DFT results

- Sr2LuPaO6 [P21/c]: r2SCAN meta-GGA cell volume per atom 15.2 A^3/atom
- (As4S5)(As4OS5) [Cm], no spin: r2SCAN+D4 cell volume per atom 26.0 A^3/atom
- CsRbAu2 [I41/amd]: DFT (PBE) cell volume per atom 48.3 A^3/atom
- BaCeYb2O5 [Cmc21]: r2SCAN+U cell volume per atom 16.1 A^3/atom
- CsTlTa2S6 [P3m1]: r2SCAN meta-GGA cell volume per atom 27.0 A^3/atom
- PdPtAu [P4/nmm]: r2SCAN meta-GGA cell volume per atom 15.9 A^3/atom
- Ti6TlPbN [P4mm]: DFT-LDA cell volume per atom 15.4 A^3/atom
- M-neodymium niobate: r2SCAN meta-GGA cell volume per atom 13.4 A^3/atom; vs experiment: volume = 13.22 Å³/atom (diffraction)